{"compound": "Co3Ni3Cu10", "space_group": "Cmmm, no. 65", "method": "DFT (r2SCAN)", "mean interatomic distance between cobalt and its 12 nearest neighbouring atoms [Å]": 2.518}
{"compound": "Y3PtZn3Si2", "space_group": "P-62m, no. 189", "method": "PET-OMAD-S (machine-learned potential)", "remark": "without LO-TO splitting", "highest Γ-point phonon frequency [cm-1]": 306}
{"compound": "Co4B3", "space_group": "C2/c, no. 15", "method": "hybrid DFT (HSE06)", "remark": "doubtful: the cells may be in different spin or electronic states, so their differences needn't come from the stated change", "D(E) averaged from about 0.4 eV below to about 0.4 eV above E_F [states/eV per atom]": 0.236, "spin polarization around the Fermi energy [%]": -1.72, "largest local spin magnetic moment μ_spin [Bohr magnetons]": 1.481}
{"compound": "TaTi3C4", "space_group": "Pm-3m, no. 221", "system": "neutral C interstitial, periodic cell with 32 atoms", "method": "rMS-RPBEl", "D(E) averaged from about 0.4 eV below to about 0.4 eV above E_F [states/eV per atom]": 0.247}
{"compound": "V3W3Mo2", "space_group": "Immm", "system": "(010) surface, 6.5 Å film", "method": "hybrid DFT (HSE06)", "D(E) averaged from about 0.2 eV below to about 0.2 eV above E_F [states/eV per atom]": 0.805}
{"compound": "Ta3Mo", "space_group": "Pmma", "system": "(100) surface, 6.9 Å film", "method": "hybrid DFT (HSE06)", "remark": "doubtful: it includes the strain energy of another functional's geometry", "surface formation energy [J/m2]": 2.9}
{"compound": "V2S3", "space_group": "R-3c", "system": "(10-11) surface, 4.6 Å film", "method": "TM", "calculated band gap [eV]": 0.0}
{"compound": "Sn4GeS4Se6", "space_group": "P3m1, no. 156", "system": "In incorporated on the Sn sublattice (site 2 of 4), substituted fraction x = 1/12", "method": "r2SCAN+D3(BJ)", "calculated occupied-unoccupied gap [eV]": 0.000}
{"compound": "β-TeO3", "method": "AM05", "calculated width of the largest electronic gap close to E_F [eV]": 1.472, "calculated occupied-unoccupied gap [eV]": 1.472, "experiment": "band gap = 3.25 eV (VF3-type rhombohedral (phase I, beta-TeO3), powder)"}
{"compound": "AuAl", "space_group": "P4/nmm, no. 129", "system": "neutral C interstitial, Al-rich limit, 32-atom supercell", "method": "DFT-PBEsol", "formation energy E_f [eV]": 2.8}
{"compound": "Zr2Si2TeSe", "space_group": "P4mm, no. 99", "method": "PET-OMat-S (machine-learned potential)", "Hill-averaged shear modulus G_H [GPa]": 44.30, "E_VRH [GPa]": 103.7, "elastic modulus C11 [GPa]": 171.9, "elastic modulus C12 [GPa]": 30.28, "elastic modulus C13 [GPa]": 30.88, "elastic modulus C33 [GPa]": 43.06}
{"compound": "V2CrGaO6", "space_group": "R3, no. 146", "system": "Pb incorporated on the vanadium sublattice (site 1 of 2), substituted fraction x = 1/8", "method": "DFT (r2SCAN)", "ΔE_sub [eV]": 5.2}
{"compound": "KCO2H(100) surface", "space_group": "Cmcm, no. 63", "system": "11.7 Å thick film", "method": "HISS", "calculated band gap [eV]": 7.0}
{"compound": "La2Ni2Ga(110) surface", "space_group": "Cmmm, no. 65", "system": "11.3 Å thick film", "method": "DFT (r2SCAN)", "D(E) averaged from about 0.2 eV below to about 0.2 eV above E_F [states/eV per atom]": 0.688}
{"compound": "Ni3AuZn2(110) surface", "space_group": "P4/mmm, no. 123", "system": "4.0 Å thick film", "method": "PET-OMat-S (machine-learned potential)", "surface formation energy [J/m2]": 1.3}
{"compound": "Ge6SSe3Te2", "space_group": "P3m1, no. 156", "system": "neutral S-on-Se antisite (site 2 of 3), periodic cell with 36 atoms", "method": "DFT (r2SCAN)", "average outward breathing displacement of the defect's nearest neighbours [Å]": -0.038, "largest atomic shift in the host crystal [Å]": 0.079}
{"compound": "ScTaN2(11-20) surface", "space_group": "P6_3/mmc, no. 194", "system": "6.1 Å thick film", "method": "DFT-PBEsol", "surface formation energy [J/m2]": 3.1}
{"compound": "antifluorite K2IrBr6(111) surface", "system": "17.6 Å thick film", "method": "BEEF-vdW", "work function [eV]": 6.2}
{"compound": "TaNb6C3N4", "space_group": "Cm", "system": "neutral Nb vacancy (site 4 of 6), 42-atom cell, from the pure elements", "method": "DFT (r2SCAN)", "formation energy E_f [eV]": 4.2}
{"compound": "Zr3Pt3ZnAl2", "system": "(010)-cut slab, ~12 Å thick ({10-10} of the parent hexagonal lattice), outermost Pt replaced by Pd", "method": "SCAN+rVV10", "D(E) averaged from about 0.2 eV below to about 0.2 eV above E_F [states/eV per atom]": 0.649}
{"compound": "HfWN(11-20) surface", "space_group": "P3m1, no. 156", "system": "6.2 Å thick film", "method": "PET-OMat-S (machine-learned potential)", "surface formation energy [J/m2]": 2.1}
{"compound": "CsSnBi(11-20) surface", "space_group": "P6_3mc, no. 186", "system": "9.2 Å thick film", "method": "vdW-DF-C09", "calculated band gap [eV]": 0.4}
{"compound": "Ba2MnCrP4O14", "space_group": "P1, no. 1", "method": "GW (G0W0 from r2SCAN)", "calculated band gap [eV]": 5.2}
{"compound": "Mg3VO4", "space_group": "Cmmm", "method": "PBEsol+U", "largest local spin magnetic moment μ_spin [Bohr magnetons]": 2.612}
{"compound": "NbWS4", "space_group": "Cm, no. 8", "system": "freestanding sheet, 2-layer stack", "method": "r2SCAN+D3(BJ)", "D(E) averaged from about 0.2 eV below to about 0.2 eV above E_F [states/eV per atom]": 0.406}
{"compound": "TiCo4Au", "space_group": "F-43m, no. 216", "system": "vanadium incorporated on the Ti sublattice, substituted fraction x = 1/4", "method": "DFT (LDA)", "remark": "doubtful", "D(E) averaged from about 0.4 eV below to about 0.4 eV above E_F [states/eV per atom]": 1.369, "spin polarization around the Fermi energy [%]": -57.44, "net μ_spin per cell [Bohr magnetons]": 16.78, "largest local spin magnetic moment μ_spin [Bohr magnetons]": 1.249}
{"compound": "AgCuHgGeTe4", "space_group": "I-4, no. 82", "system": "neutral Ge-on-Ag antisite, relative to the pure elements, supercell of 32 atoms", "method": "PBEsol+D3(BJ)", "remark": "doubtful: it includes the strain energy of another functional's geometry", "formation energy E_f [eV]": 0.4}
{"compound": "kesterite-type Cu2ZnSnS4", "system": "Si incorporated on the S sublattice, substituted fraction x = 1/16", "method": "PET-OMat-S (machine-learned potential)", "ΔE_sub [eV]": 2.4}
{"compound": "Sc6N5", "space_group": "C2/m, no. 12", "system": "neutral N vacancy defect (site 3 of 3), Sc-rich limit, 33-atom supercell", "method": "DFT (r2SCAN)", "formation energy E_f [eV]": 0.2}
{"compound": "MgY2S3", "system": "(100) film, about 8 Å thick ({110} on the underlying cubic axes)", "method": "DFT (r2SCAN)", "calculated band gap [eV]": 0.0}
{"compound": "In2AlF6(010) surface", "space_group": "C2/m, no. 12", "system": "7.2 Å thick film", "method": "hybrid DFT (HSE06)", "remark": "doubtful: it includes the strain energy of another functional's geometry", "surface formation energy [J/m2]": 0.2}
{"compound": "L12 TiIr3", "space_group": "Pm-3m", "method": "optB88-vdW", "D(E) averaged from about 0.4 eV below to about 0.4 eV above E_F [states/eV per atom]": 0.746}